DFT results

Sb₂TeSe₂ in No. 12
functional: BEEF-vdW
Hill shear modulus: 11.92 GPa
Young's modulus (Voigt–Reuss–Hill average): 28.44 GPa
maximum zone-centre vibrational frequency of the computational cell: 187.3 cm^-1
enthalpy of mixing ΔH_mix from the R3̄m end members Sb₂Te₃ and Sb₂Se₃: -8.785 meV per atom
νH: 0.193
vL (polycrystal): 2.372 km s⁻¹

Ga₂RhMg₃ in No. 71
functional: PET-MAD-S 1.6 (machine-learned potential)
remark: doubtful: it relaxed to a cell whose proportions differ from the given one's by over 8%
Hill shear modulus: 33.93 GPa
Young's modulus (Voigt–Reuss–Hill average): 87.05 GPa
νH: 0.283
vL (polycrystal): 4.785 km s⁻¹
transverse sound velocity vt of the polycrystalline aggregate: 2.633 km s⁻¹
Debye characteristic temperature from elastic data: 334.4 K

ordered Ni₂Sn₀.₅Si₀.₅O₄ in No. 216
functional: MACE-MPA-0 (machine-learned potential)
Hill shear modulus: 71.29 GPa
Young's modulus (Voigt–Reuss–Hill average): 189.1 GPa
maximum zone-centre vibrational frequency of the computational cell: 734.6 cm^-1
enthalpy of mixing ΔH_mix from the Fd3̄m end members Ni₂SiO₄ and Ni₂SnO₄: 25.32 meV per atom
νH: 0.326
vL (polycrystal): 6.971 km s⁻¹

SnGaY₂Ge in No. 8
functional: MACE-MPA-0 (machine-learned potential)
Hill shear modulus: 33.73 GPa
Young's modulus (Voigt–Reuss–Hill average): 86.73 GPa
enthalpy of mixing ΔH_mix from the Immm end members Y₂GaGe₂ and Y₂GaSn₂: 17.43 meV per atom
νH: 0.286
vL (polycrystal): 4.297 km s⁻¹
transverse sound velocity vt of the polycrystalline aggregate: 2.354 km s⁻¹

Si₂SO₃ in No. 5
functional: DFT-HSE06
Hill shear modulus: 31.71 GPa
Young's modulus (Voigt–Reuss–Hill average): 71.57 GPa
enthalpy of mixing ΔH_mix from the I4̄2d end members SiS₂ and SiO₂: 66.24 meV per atom
νH: 0.129
vL (polycrystal): 5.785 km s⁻¹
transverse sound velocity vt of the polycrystalline aggregate: 3.777 km s⁻¹

Al₂CuRu in No. 225
functional: MACE-MPA-0 (machine-learned potential)
Hill shear modulus: 60.50 GPa
Young's modulus (Voigt–Reuss–Hill average): 163.8 GPa
stiffness matrix element C11: 224.5 GPa
stiffness matrix element C12: 167.7 GPa
stiffness matrix element C44: 99.79 GPa
νH: 0.354

NbW3Mo in Fmm2
functional: MACE-MPA-0 (machine-learned potential)
Hill shear modulus: 123.2 GPa
Young's modulus (Voigt–Reuss–Hill average): 327.6 GPa
νH: 0.330
vL (polycrystal): 5.685 km s⁻¹
transverse sound velocity vt of the polycrystalline aggregate: 2.865 km s⁻¹
Debye characteristic temperature from elastic data: 376.6 K

InRh₂Nb₂Sb in No. 122
functional: PET-OMAD-S (machine-learned potential)
Hill shear modulus: 65.98 GPa
Young's modulus (Voigt–Reuss–Hill average): 173.2 GPa
stiffness matrix element C11: 242.3 GPa
stiffness matrix element C12: 112.5 GPa
stiffness matrix element C13: 109.0 GPa
stiffness matrix element C33: 241.2 GPa

D03 Fe₃Si
functional: DFT-r2SCAN
remark: doubtful
Hill shear modulus: 53.38 GPa
Young's modulus (Voigt–Reuss–Hill average): 145.7 GPa
stiffness matrix element C11: 318.1 GPa
stiffness matrix element C12: 50.62 GPa
stiffness matrix element C13: 173.6 GPa
stiffness matrix element C33: 191.2 GPa
measured: shear modulus 88 GPa (experimental value quoted from Rausch and Kayser), Young's modulus 228 GPa (experimental value quoted from Rausch and Kayser), C11 232 GPa (single crystal, 293 K, ultrasonic), C12 156 GPa (single crystal, 293 K, ultrasonic)

Hg₄CdZnS₂Se₄ in No. 8
functional: PET-MAD-S 1.6+D3(BJ) (machine-learned potential)
Hill shear modulus: 15.35 GPa
Young's modulus (Voigt–Reuss–Hill average): 42.09 GPa
maximum zone-centre vibrational frequency of the computational cell: 298.1 cm^-1
enthalpy of mixing ΔH_mix from the Cmc21 end members CdHg₂SSe₂ and ZnHg₂SSe₂: 1.873 meV per atom
νH: 0.371
vL (polycrystal): 3.254 km s⁻¹

Li3Al2GaO6 in Cm
functional: MACE-MPA-0 (machine-learned potential)
Hill shear modulus: 43.78 GPa
Young's modulus (Voigt–Reuss–Hill average): 112.1 GPa
maximum zone-centre vibrational frequency of the computational cell: 850.6 cm^-1
enthalpy of mixing ΔH_mix from the R3m end members LiAlO₂ and LiGaO₂: -5.927 meV per atom
νH: 0.281
vL (polycrystal): 6.797 km s⁻¹

Nb2V2B3 in C2/m
functional: PET-OMAD-S (machine-learned potential)
Hill shear modulus: 114.5 GPa
Young's modulus (Voigt–Reuss–Hill average): 282.1 GPa
νH: 0.232
vL (polycrystal): 7.249 km s⁻¹
transverse sound velocity vt of the polycrystalline aggregate: 4.284 km s⁻¹
Debye characteristic temperature from elastic data: 614.3 K